Task: estimate the revPBE result for rhombohedral NbTaC2 (#166).
Answer: density of states within about 0.2 eV of the Fermi level 0.350 states/eV per atom and mean Fermi velocity 7.296 10⁵ m/s

Q: What does r2SCAN+D3(BJ) give for the (11-20) surface of ScGa3C3 (P-6m2) (5.1 Å film)?
A: The density of states within about 0.2 eV of the Fermi level is 0.131 states/eV per atom.

Task: estimate the DFT-r2SCAN result for rhombohedral TaAsCl (#160).
Answer: density of states within about 0.2 eV of the Fermi level 0.467 states/eV per atom and mean Fermi velocity 4.106 10⁵ m/s

Q: What does optB88-vdW give for the (111) surface of L12 LaPd3 (Pm-3m) (7.2 Å film)?
A: The density of states within about 0.2 eV of the Fermi level is 0.459 states/eV per atom.

Task: estimate the r2SCAN+rVV10 result for trigonal HfSeTe (#156).
Answer: density of states within about 0.2 eV of the Fermi level 0.145 states/eV per atom

Q: What does DFT-r2SCAN give for AuIn2 (Fm-3m)?
A: The density of states within about 0.2 eV of the Fermi level is 0.333 states/eV per atom and the mean Fermi velocity is 11.98 10⁵ m/s.

Q: What does DFT-PBE give for a (100)-oriented orthorhombic WTa surface (#65) (11.2 Å thick film)?
A: The density of states within about 0.2 eV of the Fermi level is 1.086 states/eV per atom.

Q: What does r2SCAN+rVV10 give for the (11-20) surface of TiMoN2 (P-6m2) (5.7 Å film)?
A: The density of states within about 0.2 eV of the Fermi level is 0.715 states/eV per atom.

Q: What does DFT-PBE give for a (010)-oriented monoclinic PdPtGeSi surface (#11) (5.4 Å thick film)?
A: The density of states within about 0.2 eV of the Fermi level is 0.450 states/eV per atom.

Q: What does DFT-r2SCAN give for a (0001) surface slab of SnFe3 (≈8 Å thick, Sn → Ge substitution at the outermost Sn sites)?
A: The density of states within about 0.2 eV of the Fermi level is 0.858 states/eV per atom, the spin polarisation near the Fermi level is -55.99 % and the largest spin moment on one atom is 2.874 μB.

Q: What does DFT-PBE give for a (11-20)-oriented hexagonal AlSc2 surface (#194) (4.9 Å thick film)?
A: The density of states within about 0.2 eV of the Fermi level is 1.918 states/eV per atom.

Task: estimate the DFT-r2SCAN result for a (10-10)-oriented trigonal PtSn3Te8 surface (#164) (11.1 Å thick film).
Answer: density of states within about 0.2 eV of the Fermi level 0.568 states/eV per atom

Task: estimate the LDA+SOC result for ThCr2Si2-type Pd2BaAs2.
Answer: density of states within about 0.2 eV of the Fermi level 0.437 states/eV per atom

Q: What does DFT-PBE give for L10 FePt (P4/mmm)?
A: The density of states within about 0.2 eV of the Fermi level is 0.622 states/eV per atom, the mean Fermi velocity is 5.363 10⁵ m/s, the spin polarisation near the Fermi level is -40.47 % and the largest spin moment on one atom is 2.893 μB.
In experiments on FePt (P4/mmm), the ordered moment is 2.8 μB (for Fe, by neutron diffraction, on a bulk sample).

Q: What does DFT-PBE give for the (100) surface of ErRuNiSi2 (I-4m2) (4.0 Å film)?
A: The density of states within about 0.2 eV of the Fermi level is 1.503 states/eV per atom, the spin polarisation near the Fermi level is -59.27 % and the largest spin moment on one atom is 2.501 μB.

Q: What does MS2 give for NaCl-type HfC?
A: The density of states within about 0.2 eV of the Fermi level is 0.131 states/eV per atom.

Task: estimate the DFT-PBE result for orthorhombic Sn8PdPt (#21).
Answer: density of states within about 0.2 eV of the Fermi level 0.358 states/eV per atom

Task: estimate the DFT (LDA) result for B20 BeAu.
Answer: density of states within about 0.2 eV of the Fermi level 0.272 states/eV per atom

Task: estimate the PW91 result for a (001)-oriented B20 NiSi surface (4.5 Å thick film) (remark: doubtful).
Answer: density of states within about 0.2 eV of the Fermi level 0.404 states/eV per atom

Q: What does r2SCAN+D3(BJ)-ATM give for tetragonal GaThSi (#119)?
A: The density of states within about 0.2 eV of the Fermi level is 0.646 states/eV per atom.

Q: What does WC give for tetragonal Cd2SSe (#123) (remark: doubtful)?
A: The density of states within about 0.2 eV of the Fermi level is 0.122 states/eV per atom.

Task: estimate the DFT-PBEsol result for orthorhombic NiPdCoSi6 (#44).
Answer: density of states within about 0.2 eV of the Fermi level 0.171 states/eV per atom

Task: estimate the DFT-PBEsol result for a (010)-oriented orthorhombic WTa2CN2 surface (#38) (17.5 Å thick film).
Answer: density of states within about 0.2 eV of the Fermi level 0.263 states/eV per atom

Q: What does DFT-PBEsol give for a (001)-oriented orthorhombic NbTa2C3 surface (#71) (4.7 Å thick film)?
A: The density of states within about 0.2 eV of the Fermi level is 0.702 states/eV per atom.

Q: What does RPBE give for HfTiSi2 (Pmn21)?
A: The density of states within about 0.2 eV of the Fermi level is 0.265 states/eV per atom.

Task: estimate the DFT-PBE result for a (110)-oriented MoSi2-type PdTi2 surface (#139) (11.0 Å thick film).
Answer: density of states within about 0.2 eV of the Fermi level 1.260 states/eV per atom

Q: What does DFT-PBEsol give for a (010) surface slab of Mo2W (~9 Å thick ({110} of the parent cubic lattice), outermost Mo replaced by Ru)?
A: The density of states within about 0.2 eV of the Fermi level is 1.155 states/eV per atom.

Task: estimate the WC result for a (110) film of Cs (about 8 Å thick).
Answer: density of states within about 0.2 eV of the Fermi level 1.183 states/eV per atom

Task: estimate the DFT-PBE result for the (010) surface of Zr3TiN2 (Amm2) (7.7 Å film).
Answer: density of states within about 0.2 eV of the Fermi level 0.911 states/eV per atom

Task: estimate the DFT-r2SCAN result for a (10-10)-oriented hexagonal TlYMg surface (#189) (6.5 Å thick film).
Answer: density of states within about 0.2 eV of the Fermi level 1.097 states/eV per atom

Task: estimate the PBEsol+D3(BJ) result for the (111) surface of Au (Fm-3m) (16.5 Å film).
Answer: density of states within about 0.2 eV of the Fermi level 0.299 states/eV per atom

Task: estimate the DFT-PBEsol result for a (0001) surface slab of Bi (≈8 Å thick, Bi → Sn substitution at the outermost Bi sites).
Answer: density of states within about 0.2 eV of the Fermi level 0.788 states/eV per atom